Benchmark for C11H8N4 (P21/m)

Volume: calculated: r²SCAN+rVV10 9.54 Å³/atom | expt.: 10.39 Å³/atom (293 K, diffraction)